DFT-r2SCAN run on calcite-type indium borate in R3̄c, #167 finished: harmonic average of the effective mass of holes over crystal directions = 1.566 m₀
DFT-PBE run on antifluorite rubidium selenide, (110) plane strained biaxially by +1.6% finished: strain energy = 1.567 meV per atom, average in-plane stress (σxx + σyy)/2 (tensile > 0) = 0.363 GPa
DFT-PBE run on NbAlPb₂O₆ in P4/mmm, #123, (100) plane strained biaxially by +1% finished: c = 7.970 Å, crystallographic density Dx = 8.248 g/cc, mean NN distance = 2.114 Å, shortest Nb nearest-neighbour distance = 1.978 Å, distance from niobium to the furthest atom in its first coordination sphere = 2.012 Å, strain along the (100) plane normal = -0.691 %
rigid-ion Morse (force field) run on NiCaO₂ in R3̄m, #166 (remark: doubtful: it relaxed to a cell whose proportions differ from the given one's by over 8%; without LO-TO splitting) finished: maximum zone-center phonon frequency (no LO-TO splitting) = 637 cm-1
SevenNet-l3i5 (machine-learned potential) run on BiSbN₂Cl₂ in Cmmm, #65 finished: polycrystalline shear modulus in the Voigt-Reuss-Hill approximation = 36.62 GPa, E_Hill = 96.56 GPa
GFN1-xTB (tight binding) run on GeSi₂N₄ in Pm, #6, (100) plane strained biaxially by -1.6% finished: V/N = 11.6 Å³ per atom
DFT-PBEsol run on YbMn₂SbBi in P3m1, #156, ε_[0001] = -0.8%, uniaxial finished: V/N = 24.5 Å³ per atom
SevenNet-l3i5 (machine-learned potential) run on layered perovskite MoSr₂O₄ in I4/mmm, #139, (100) plane strained biaxially by +1.6% finished: V/N = 15.3 Å³ per atom
DFT-PBEsol run on Pd₉Pt₂Mn in P3̄m1, #164 (remark: doubtful) finished: electronic density of states near the Fermi level (within about 0.4 eV) = 1.250 states/eV per atom, near-EF spin polarization = 0.62 %
MACE-MPA-0+D3(BJ) (machine-learned potential) run on ordered GaTe₀.₅Se₀.₅ in P3m1, #156, (0001) plane strained biaxially by +1.6% (remark: without LO-TO splitting) finished: maximum zone-center phonon frequency (no LO-TO splitting) = 264 cm-1
DFT-PBE run on NiCoO₂ in P2/m, #10, (010) plane strained biaxially by -2% finished: distance from cobalt to the furthest atom in its first coordination sphere = 2.099 Å, strain along the (010) plane normal = 2.417 %
SevenNet-l3i5 (machine-learned potential) run on aluminum (Al), at 8 GPa finished: V/N = 15.2 Å³ per atom [measured: Al (Fm-3m) at ambient pressure: volume = 16.60 Å³/atom (diffraction)]
DFT-PBEsol run on HfZrO4 in I41/a, +4.5% biaxial strain in the (001) plane, other dimensions held finished: strain energy = 76.09 meV per atom, average in-plane stress (σxx + σyy)/2 (tensile > 0) = 22.84 GPa
SevenNet-l3i5 (machine-learned potential) run on CdSnSi2O6 in C2/c, -2.4% biaxial strain in the (001) plane finished: V/N = 12.9 Å³ per atom
HSE06@PBE run on CdSrO₂ in R3̄m, #166, lattice parameters set to SrCaO₂ values finished: calculated bandgap = 3.22 eV
DFT (LDA) run on beta-mercurous molybdate, ε_[001] = +2.4%, uniaxial (remark: doubtful) finished: electron effective mass m* = 1.23 m₀
PET-OMAD-S (machine-learned potential) run on Al₂In₂N₃P in Pmm2, #25, (001) plane strained biaxially by +2.25% finished: strain energy = 6.146 meV per atom, average in-plane stress (σxx + σyy)/2 (tensile > 0) = 2.758 GPa
DFT-PBE run on Ti4MoN5 in R-3m, +1% biaxial strain in the (0001) plane finished: calculated bandgap = 0.00 eV
DFT-PBEsol run on GaAl3As3P in R3m finished: aggregate shear-wave velocity VS = 3.325 km/s, θD from elastic constants = 391.6 K
PET-OMat-S (machine-learned potential) run on manganese (Mn) in Fm3̄m, #225 finished: polycrystalline shear modulus in the Voigt-Reuss-Hill approximation = 60.38 GPa, E_Hill = 142.9 GPa, elastic constant C11 = 96.46 GPa, elastic constant C12 = 64.67 GPa, elastic constant C44 = 134.4 GPa [measured: Mn (α, I-43m): shear modulus = 79.5 GPa, Young's modulus = 198 GPa]
DFT-PBE run on Co₁₂Mn₂Ta₃Er₂ in R3̄m, #166 finished: lattice constant a = 8.555 Å, c = 12.60 Å
MACE-MPA-0 (machine-learned potential) run on HfZr2TiO8 in I-42m finished: minimum optical phonon frequency ω_min at the Γ point (imaginary modes negative) = 89.10 cm-1
HSE06@PBE run on tantalum pentoxide (Ta₂O₅) in C2/m, #12, initial space group C2/m finished: calculated direct gap Eg,dir = 5.137 eV [measured: Ta2O5 (Amm2): band gap = 4.0 eV (powder, diffuse reflectance)]
vdW-DF2 run on SrBaSb₄O₁₂ in P2/m, #10 (remark: doubtful) finished: harmonic average of the effective mass of holes over crystal directions = 4.629 m₀
DFT-PBE run on cesium silver antimony chloride double perovskite, (001) plane strained biaxially by +1.5% finished: V/N = 32.7 Å³ per atom [measured: unstrained Cs2AgSbCl6 (Fm-3m): volume = 30.32 Å³/atom (213 K, diffraction)]
DFT-PBE run on VHf₅CN₅ in P3m1, #156, at 8 GPa finished: V/N = 11.1 Å³ per atom
DFT-PBE run on ordered Ga₀.₅Al₀.₅N in Pmn2₁, #31 finished: V/N = 11.2 Å³ per atom
PET-OMat-S (machine-learned potential) run on NiFeS₂ in Fd3̄m, #227 finished: V/N = 13.8 Å³ per atom
GLLB-SC run on Cd₄SSe₂Te in P3m1, #156 finished: electron effective mass m* = 0.10 m₀
DFT-PBE run on anatase titanium dioxide, ε_[110] = -0.5%, uniaxial finished: lattice constant a = 3.797 Å, c = 9.736 Å, crystallographic density Dx = 3.780 g/cc, mean NN distance = 1.946 Å, shortest O nearest-neighbour distance = 1.946 Å, distance from oxygen to the furthest atom in its first coordination sphere = 2.007 Å [measured: unstrained TiO2 (anatase, I41/amd): a = 3.784, c = 9.515 Å, density = 3.8 g/cm³ (powder, 298 K)]
WC run on Al₄CuCo in P4/mmm, #123, lattice parameters set to IrCuAl₄ values finished: electronic density of states near the Fermi level (within about 0.2 eV) = 0.527 states/eV per atom
DFT-PBEsol run on ZrRuN2 in R-3m, +3% uniaxial strain along [11-20], other dimensions held finished: minimum optical phonon frequency ω_min at the Γ point (imaginary modes negative) = 94.01 cm-1